Computed values

Task: estimate the Stillinger-Weber (force field) result for wurtzite zinc selenide (-2.4% (10-10) biaxial strain) (remark: without LO-TO splitting).
Answer: top zone-centre optical mode 346 cm^-1
As measured, unstrained ZnSe (zinc blende, F-43m) has a highest zone-centre phonon of 205 cm⁻¹ (powder, 300 K, Raman scattering).

Q: What does DFT (PBEsol) give for CsRbTeI6 [F-43m] (remark: without LO-TO splitting)?
A: The top zone-centre optical mode is 164 cm^-1.

Q: What does PBE+D3 give for CdI2-type tin diselenide (+1.5% strain applied along the [11-20] axis) (remark: without LO-TO splitting)?
A: The top zone-centre optical mode is 235 cm^-1.

Task: estimate the MACE-MPA-0 (machine-learned potential) result for KScO2 [R-3m] (-1.6% biaxial strain in the (0001) plane) (remark: without LO-TO splitting).
Answer: top zone-centre optical mode 514 cm^-1

Q: What does PET-OMat-S (machine-learned potential) give for Ta5VC2N4 [Cm] (remark: without LO-TO splitting)?
A: The top zone-centre optical mode is 749 cm^-1.

Task: estimate the rigid-ion Morse (force field) result for SnSiO4 [Cmmm] (remark: without LO-TO splitting).
Answer: top zone-centre optical mode 939 cm^-1

Task: estimate the MACE-MPA-0 (machine-learned potential) result for CsInHf2O6 [P4/mmm] (at p = 9 GPa) (remark: without LO-TO splitting).
Answer: top zone-centre optical mode 795 cm^-1

Q: What does MACE-MPA-0 (machine-learned potential) give for Ba2SbNbO6 [Amm2] (remark: doubtful: it relaxed to a cell whose proportions differ from the given one's by over 8%; without LO-TO splitting)?
A: The top zone-centre optical mode is 646 cm^-1.

Task: estimate the PET-OMat-S (machine-learned potential) result for a sheet of InGaS2 (on the lattice of InGaSe2) (remark: without LO-TO splitting).
Answer: top zone-centre optical mode 273 cm^-1

Q: What does PBE+D3(BJ) give for Mo2SSe2Te [P3m1] (+4.5% shear deformation between [11-20] and [0001]) (remark: without LO-TO splitting)?
A: The top zone-centre optical mode is 425 cm^-1.

Task: estimate the PET-MAD-S 1.6 (machine-learned potential) result for ScIrSb [P-62m] (remark: without LO-TO splitting).
Answer: top zone-centre optical mode 248 cm^-1

Q: What does DFT-LDA give for ZrSiC2 [P3m1] (remark: without LO-TO splitting)?
A: The top zone-centre optical mode is 861 cm^-1.

Q: What does DFT (PBE) give for ScCuS2 [P3m1] (at 6 GPa) (remark: without LO-TO splitting)?
A: The top zone-centre optical mode is 390 cm^-1.

Task: estimate the MACE-MPA-0 (machine-learned potential) result for Mn5Co3Pt2 [P4/mmm] (remark: without LO-TO splitting).
Answer: top zone-centre optical mode 265 cm^-1

Q: What does DFT (PBE) give for Na3ScCl6 [P2_1/c] (biaxially strained by -2.4% in the (001) plane, cell otherwise fixed) (remark: without LO-TO splitting)?
A: The top zone-centre optical mode is 317 cm^-1.

Task: estimate the DFT (PBE) result for Sc2InGaO6 [R3] (remark: without LO-TO splitting).
Answer: top zone-centre optical mode 616 cm^-1

Q: What does revPBE give for rock-salt indium nitride [Fm-3m] (remark: without LO-TO splitting)?
A: The top zone-centre optical mode is 245 cm^-1.
Experimentally, InN (F-43m) has a highest zone-centre phonon of 457 cm⁻¹ (film, Raman scattering).

Q: What does SevenNet-0 (machine-learned potential) give for Sr3CaHF7 [Amm2] (remark: without LO-TO splitting)?
A: The top zone-centre optical mode is 841 cm^-1.

Task: estimate the r2SCAN meta-GGA result for Ge2SeTe [P4/mmm] (at p = 1.5 GPa) (remark: without LO-TO splitting).
Answer: top zone-centre optical mode 93 cm^-1

Task: estimate the PET-OMAD-S (machine-learned potential) result for AgIn2Ge2 [I4_1/amd] (remark: without LO-TO splitting).
Answer: top zone-centre optical mode 161 cm^-1

Q: What does AM05 give for TiC (titanium carbide) [Fm-3m] (constrained to the HfC lattice) (remark: without LO-TO splitting)?
A: The top zone-centre optical mode is 335 cm^-1.

Q: What does DFT (PBE) give for Mg2AsBr [R3m] (remark: without LO-TO splitting)?
A: The top zone-centre optical mode is 332 cm^-1.

Q: What does DFT (PBE) give for B2 CoFe [Pm-3m] (biaxially strained by +2% in the (001) plane, cell otherwise fixed) (remark: without LO-TO splitting)?
A: The top zone-centre optical mode is 224 cm^-1.

Q: What does DFT-LDA give for SiGe3 [P3m1] (remark: without LO-TO splitting)?
A: The top zone-centre optical mode is 406 cm^-1.

Q: What does DFT (PBEsol) give for Heusler LaCu2In (remark: without LO-TO splitting)?
A: The top zone-centre optical mode is 154 cm^-1.

Task: estimate the DFT (PBEsol) result for Mg3ZnO4 [Cmmm] (remark: without LO-TO splitting).
Answer: top zone-centre optical mode 555 cm^-1

Task: estimate the PET-OMat-S (machine-learned potential) result for dhcp Al [P63/mmc] (remark: without LO-TO splitting).
Answer: top zone-centre optical mode 302 cm^-1

Task: estimate the r2SCAN meta-GGA result for L12 Pd3Au (remark: without LO-TO splitting).
Answer: top zone-centre optical mode 199 cm^-1

Task: estimate the RPBE result for ScAlN2 [P4/mmm] (-2% strain applied along the [100] axis) (remark: without LO-TO splitting).
Answer: top zone-centre optical mode 597 cm^-1

Q: What does PET-OMAD-S (machine-learned potential) give for AuBS2 [I-42d] (remark: without LO-TO splitting)?
A: The top zone-centre optical mode is 619 cm^-1.

Q: What does SevenNet-l3i5 (machine-learned potential) give for Cr6FeNi [Pm-3] (remark: without LO-TO splitting)?
A: The top zone-centre optical mode is 303 cm^-1.

Q: What does MACE-MPA-0+D3(BJ) (machine-learned potential) give for Ga2PAs [P3m1] (+1.6% (0001) biaxial strain) (remark: without LO-TO splitting)?
A: The top zone-centre optical mode is 332 cm^-1.